[SOGGA] tetragonal ordered Ta0.625Nb0.375 [P4/mmm]: calculated bandgap = 0.00 eV
[HSE06] orthorhombic BeSe2 [Pnnm], at 4 GPa: calculated bandgap = 0.91 eV
[DD-r2SCANH] tetragonal ordered AlAs0.8Sb0.2 [I-4], +1.5% uniaxial strain along [001]: calculated bandgap = 2.07 eV
[HSE06] monoclinic ordered In0.6Al0.4P0.2Sb0.8 [C2], +3% biaxial strain in the (001) plane: calculated bandgap = 0.72 eV
[MVS] orthorhombic Ga5Zr3 [Pmmm], on the lattice of Ti3Ga5: calculated bandgap = 0.00 eV
[HSE06] LaKF4 [P4/mmm], on the lattice of LaAgF4: calculated bandgap = 9.29 eV
[HSE12] tetragonal Pt2USi2 [I4/mmm]: calculated bandgap = 0.00 eV; vs lab value: Pt2USi2 (P4/nmm): band gap = 0 eV (a metal, no gap)
[HSEsol] cubic nitrogen [Pa-3]: calculated bandgap = 9.32 eV; vs lab value: N2 (Pa-3): optical gap = 8.5 eV (film, 6 K, VUV absorption)
[LDA (VWN)] trigonal Ni2Fe [P-3m1]: calculated bandgap = 0.00 eV
[HSE06] LiScPb2O6 [R3]: calculated bandgap = 2.35 eV
[LDA] rhombohedral ZrAl2PbO6 [R32]: calculated bandgap = 2.12 eV
[HSE06+D3(BJ)] trigonal W3S4Se2 [P3m1]: calculated bandgap = 1.42 eV